DFT results

Q: What does an optimally tuned hybrid with spin-orbit coupling give for RbYTe$_{2}$ in P6$_{3}$/mmc, No. 194?
A: The calculated band gap is 2.4 eV.

Task: estimate the r²SCAN result for Ac2CdZn in Fm-3m.
Answer: calculated band gap 0.0 eV

Q: What does HSE give for ZnIn2SeS3 in P1?
A: The calculated band gap is 2.4 eV.

Q: What does G0W0 with spin-orbit coupling give for Ir2S7 in Pmmn?
A: The calculated band gap is 1.9 eV.

Q: What does HSEsol give for Mg7HgCd8Te4Se12 in P1?
A: The calculated band gap is 2.0 eV.

Q: What does r²SCAN give for tricalcium divanadate in C2/c, No. 15?
A: The calculated band gap is 3.8 eV.
Measurements on Ca3V2O8 (R3c) find an optical gap of 3.5 eV (fundamental absorption boundary, optical absorption).

Task: estimate the HSE result for AgCuZnGeS$_{4}$ in I$\bar{4}$, No. 82.
Answer: calculated band gap 1.6 eV

Task: estimate the DD-RSH-CAM with spin-orbit coupling result for Ba$_{4}$Sn$_{3}$O$_{10}$ in Cmce, No. 64.
Answer: calculated band gap 6.2 eV

Q: What does HSE give for AlGeTe3 in R-3?
A: The calculated band gap is 1.7 eV.

Q: What does r²SCAN give for Gd$_{4}$Te$_{7}$ in P2, No. 3?
A: The calculated band gap is 0.3 eV.

Q: What does G0W0 with spin-orbit coupling give for CaZn$_{4}$Te$_{5}$ in P3m1, No. 156?
A: The calculated band gap is 2.0 eV.

Task: estimate the HSE result for double perovskite Sr$_{2}$CaTeO$_{6}$.
Answer: calculated band gap 5.5 eV
When Sr2CaTeO6 (P21/c) is measured, the band gap is 3.75 eV (monoclinic double perovskite, ceramic, UV-vis diffuse reflectance).

Q: What does HSE give for CuCdGaS$_{3}$ in Cm, No. 8?
A: The calculated band gap is 1.4 eV.

Task: estimate the r²SCAN result for NiAs$_{2}$O$_{6}$ in P$\bar{3}$1m, No. 162.
Answer: calculated band gap 2.9 eV

Task: estimate the HSE result for dialuminum triselenide in P$\bar{3}$m1, No. 164.
Answer: calculated band gap 1.1 eV
In experiments on Al2Se3 (wurtzite, P63mc), the band gap is 3.1 eV (298 K).

Task: estimate the r2SCANh result for Lu$_{3}$SbO$_{7}$ in Cmcm, No. 63.
Answer: calculated band gap 4.5 eV

Task: estimate the an optimally tuned hybrid with spin-orbit coupling result for magnesium iodate in P2$_{1}$, No. 4.
Answer: calculated band gap 6.0 eV

Task: estimate the r²SCAN result for Ca3Ni4Si4 in Immm.
Answer: calculated band gap 0.0 eV

Q: What does r2SCAN0 give for BaSr(O$_{2}$)$_{2}$ in P1, No. 1 (spin-restricted)?
A: The calculated band gap is 6.1 eV.

Task: estimate the HSEsol result for pyrochlore terbium titanate (remark: 4f levels left out).
Answer: calculated band gap 4.6 eV

Task: estimate the HSE result for Na$_{3}$InO$_{3}$ in P2$_{1}$/c, No. 14.
Answer: calculated band gap 3.1 eV

Q: What does HSE give for thortveitite-type indium pyrosilicate?
A: The calculated band gap is 4.8 eV.

Q: What does r²SCAN give for Cs$_{2}$Au$_{3}$Sn$_{2}$ in R$\bar{3}$m, No. 166?
A: The calculated band gap is 0.0 eV.

Q: What does HSE give for InGa$_{3}$Se$_{4}$ in P6$_{3}$mc, No. 186?
A: The calculated band gap is 1.6 eV.

Q: What does r²SCAN give for LiTa3O8 in P2?
A: The calculated band gap is 3.7 eV.

Task: estimate the DD-r2SCANH with spin-orbit coupling result for elpasolite Cs$_{2}$NaYBr$_{6}$.
Answer: calculated band gap 7.0 eV

Q: What does HSE give for Y$_{2}$Se$_{5}$O$_{13}$ in P$\bar{1}$, No. 2?
A: The calculated band gap is 4.5 eV.

Q: What does r2SCANh give for Zr$_{3}$GeMo$_{8}$O$_{32}$ in C2, No. 5 (spin-restricted)?
A: The calculated band gap is 3.9 eV.

Q: What does HSE give for barium selenate in I4$_{1}$/a, No. 88?
A: The calculated band gap is 6.0 eV.

Task: estimate the HSE result for CdIn2Se4 in I-42m.
Answer: calculated band gap 1.7 eV
Experimentally, CdIn2Se4 (pseudocubic, P-42m) has a band gap of 1.61 eV (300 K, indirect, optical).

Task: estimate the HSE result for Na$_{2}$Lu$_{2}$B$_{2}$TeO$_{10}$ in P2$_{1}$/c, No. 14.
Answer: calculated band gap 5.1 eV

Q: What does r2SCANh give for BiCu$_{4}$Al$_{3}$(SO$_{4}$)$_{8}$ in C2/m, No. 12?
A: The calculated band gap is 3.7 eV.